First-principles data

- orthorhombic O5TaV (No. 31), (100)-oriented surface, 7.5 Å film: r²SCAN E_vac − E_CBM 4.83 eV
- tetragonal magnesium monoxide (No. 136): MACE-MPA-0 (machine-learned potential) V/N 12.7 Å³ per atom [experimental value: MgO (Fm-3m): volume = 9.28 Å³/atom (77 K, diffraction)]
- wurtzite aluminum monophosphide (No. 186), P_Al[0], 36-atom cell: r2SCAN0 calculated E_gap (HOMO-LUMO) 1.828 eV
- CrSi (P213), neutral Cr vacancy, 32-atom cell, Si-rich: SevenNet-0 (machine-learned potential) defect formation energy 0.54 eV
- monoclinic Ru2Y5 (No. 15): PET-OMat-S (machine-learned potential) formation energy -0.33 eV/atom [experimental value: formation enthalpy = -191 kJ/mol (give or take 0.032, by direct-synthesis calorimetry)]
- triclinic HfN6Zr5 (No. 2), Pb_Zr (site 2 of 3), 1 in 10: PET-MAD-S 1.6 (machine-learned potential) substitutional energy 6.32 eV
- cubic aluminium nitride (No. 216), (110)-oriented surface, 9.3 Å film: MACE-MPA-0 (machine-learned potential) specific surface energy 2.18 J m⁻²
- fluorite ceric oxide, (111)-oriented surface, 9.3 Å film: PBE ionization potential (IP) 6.26 eV [experimental value: CeO2 (Fm-3m): ionisation energy = 7.7 eV (film, (111) face, photoelectron spectroscopy)]
- In, (001) film, about 7 Å thick, with Ag for the outermost In: PBE DOS near EF (about ±0.2 eV) 0.308 states/eV per atom
- cubic ruthenium diselenide, (001)-oriented surface, 11.9 Å film: PBEsol mean nearest-neighbour distance 2.405 angstrom, separation of the film's two opposite outermost atomic planes 10.25 angstrom, shortest interatomic distance 2.331 angstrom
- tetragonal cadmium indium oxide (No. 141), F_O, 1 in 16: PBE calculated largest eigenvalue gap in the neighborhood of the Fermi level 0.818 eV, calculated E_gap (HOMO-LUMO) 0.000 eV
- trigonal C2GePb3 (No. 156): PET-OMat-S (machine-learned potential) V/N 23.5 Å³ per atom
- monoclinic LaO8Ta2Y (No. 3): PBE V/N 13.4 Å³ per atom
- tetragonal NbO10P2Ta (No. 99): PBEsol polycrystalline longitudinal sound velocity 6.691 km s⁻¹, polycrystalline transverse sound velocity 3.699 km s⁻¹, Debye temperature derived from elastic moduli 536.6 K
- PaSO (F-43m), (110) surface, 10.5 Å film: optB86b-vdW (remark: doubtful: the cells may differ in a second way, such as a distortion that only some of them made, so their differences needn't come from the stated change) work function φ 3.72 eV
- cubic AgLi3 (No. 225), (110)-oriented surface, 11.3 Å film: PET-OMat-S (machine-learned potential) specific surface energy 0.55 J m⁻²
- triclinic Hf3N6Ti2Zr (No. 2), V_Ti[0], 24-atom cell: PBEsol DOS near EF (about ±0.4 eV) 0.297 states/eV per atom
- orthorhombic Mo3NbTaTi (No. 35): r2SCAN+rVV10 DOS near EF (about ±0.2 eV) 0.855 states/eV per atom
- orthorhombic Mo3PtSe8 (No. 25), V_Mo[0] (site 2 of 3), 24-atom cell: rVV10 average outward movement of the atoms coordinating the defect site -0.223 angstrom, maximum host-atom displacement Δr_max 0.614 angstrom
- NbTi3O8 (P2/m), neutral O vacancy (site 3 of 4), 24-atom cell: GFN1-xTB (tight binding) DOS near EF (about ±0.4 eV) 0.288 states/eV per atom
- cubic LiScSn (No. 216), Zn_Li, 1 in 8: PET-OMAD-S (machine-learned potential) substitutional energy -0.27 eV
- trigonal CrMoN2 (No. 164): r²SCAN DOS near EF (about ±0.4 eV) 0.631 states/eV per atom
- gallium monophosphide, (110)-oriented surface, 17.5 Å film: r²SCAN ionization potential (IP) 5.53 eV [experimental value: ionisation energy = 5.95 eV ((110) face)]
- Cd2In3AlO8 (R-3m): PBEsol density 6.592 g/cc, mean nearest-neighbour distance 2.063 angstrom, lattice parameter along the a axis 6.425 angstrom, c-axis length 15.31 angstrom, average distance from Cd to its 4 nearest neighbors 2.192 angstrom
- TiMoN2 (P-6m2), Sb substituting for Mo, 25% Sb: PBEsol DOS near EF (about ±0.4 eV) 0.419 states/eV per atom
- hexagonal tantalum monophosphide (No. 187), under -1.2% of biaxial strain in the (0001) plane: PBE lattice parameter along the a axis 3.281 angstrom, c-axis length 3.367 angstrom
- TaWSSe3 (P3m1), neutral S vacancy, 24-atom cell: r2SCAN+D3(BJ) DOS near EF (about ±0.4 eV) 0.382 states/eV per atom
- tetragonal CNb2Si (No. 123): PBEsol DOS near EF (about ±0.4 eV) 0.521 states/eV per atom
- orthorhombic BeGa2Ta6Zn (No. 38): PBEsol avg. NN distance (Zn) 2.268 angstrom
- SSeW, V_Se[0] in a sheet, 36-atom cell: PBE calculated largest eigenvalue gap in the neighborhood of the Fermi level 1.180 eV, calculated E_gap (HOMO-LUMO) 1.180 eV
- rhombohedral AlGa3O6 (No. 146), Ga_Al[0], 40-atom cell, from the pure elements: SevenNet-0 (machine-learned potential) defect formation energy 3.02 eV
- B2 AgSc, (110)-oriented surface, 9.7 Å film: PBE specific surface energy 1.11 J m⁻²